{"formula": "chalcopyrite NaPN2", "sg": "I-42d", "case": "-0.8% biaxial strain in the (001) plane", "xc": "DFT (PBEsol)", "strain perpendicular to the (001) plane [%]": 0.998}
{"formula": "InAl3O6", "sg": "Cm, no. 8", "case": "+1% biaxial strain in (001), no Poisson relaxation", "xc": "SevenNet-0 (machine-learned potential)", "elastic strain energy [meV/atom]": 2.373, "average of the two in-plane principal stresses (tension taken as positive) [GPa]": 3.437}
{"formula": "NaMgAs", "sg": "P4/nmm, no. 129", "case": "+2.4% biaxial strain parallel to (001)", "xc": "DFT (PBE)", "remark": "without LO-TO splitting", "top zone-centre optical mode [cm^-1]": 291}
{"formula": "anatase-type zirconium(IV) oxide", "sg": "I4_1/amd, no. 141", "case": "+1% [001] uniaxial strain", "xc": "DFT (PBEsol)", "lowest Γ-point phonon frequency excluding acoustic modes (imaginary reported as negative) [cm^-1]": 122.9, "one-third of the trace of the high-frequency dielectric tensor": 4.473, "direction-averaged n(0)": 2.115, "birefringence n_∥ − n_⊥ relative to the optic axis": -0.048, "lab value": "unstrained ZrO2 (baddeleyite, P21/c): size of the birefringence = 0.07 (greatest minus least index); unstrained ZrO2 (phase not stated): electronic permittivity = 4.8 (refractive index squared), refractive index = 2.19"}
{"formula": "TaNbN2", "sg": "P4/mmm, no. 123", "xc": "WC", "remark": "doubtful", "electronic density of states near the Fermi level (within about 0.2 eV) [states/eV per atom]": 0.447}
{"formula": "GeBiSbSe4", "sg": "I-4m2, no. 119", "xc": "DFT (PBEsol)", "heat of formation [eV per atom]": -0.20}
{"formula": "In3Ga2AlN6", "sg": "Cm", "case": "-1% uniaxial strain along [001]", "xc": "DFT (LDA)", "CBM effective mass [mₑ]": 0.09}
{"formula": "SnHgSeTe", "sg": "Pmm2, no. 25", "case": "+3% [010] uniaxial strain", "xc": "DFT (PBEsol)", "volume per atom [Å³ per atom]": 27.5}
{"formula": "defect stannite ZnIn2Se4", "sg": "I-42m", "xc": "DFT (PBE)", "heat of formation [eV per atom]": -0.60}
{"formula": "Li3LaPAs", "sg": "P3m1", "xc": "SevenNet-0 (machine-learned potential)", "single-crystal elastic constant C44 [GPa]": 31.30, "Hill-averaged Poisson ratio": 0.267, "longitudinal sound velocity v_l (polycrystalline) [km s⁻¹]": 5.081, "isotropic aggregate V_S [km s⁻¹]": 2.865, "Θ_D (elastic) [K]": 356.9}
{"formula": "zinc-blende ZnTe", "case": "+2.4% biaxial strain parallel to (001)", "xc": "BLYP+D3", "remark": "without LO-TO splitting", "top zone-centre optical mode [cm^-1]": 174, "lab value": "unstrained ZnTe (zinc blende, F-43m): highest zone-centre phonon = 177 cm⁻¹ (single crystal, 300 K, off-resonance Raman)"}
{"formula": "TaNbVN3", "sg": "P-6, no. 174", "case": "-4.5% biaxial strain in (0001), no Poisson relaxation", "xc": "revTPSS", "remark": "doubtful: the k-mesh, or the interpolation on it, may be too coarse", "electronic density of states near the Fermi level (within about 0.2 eV) [states/eV per atom]": 0.187}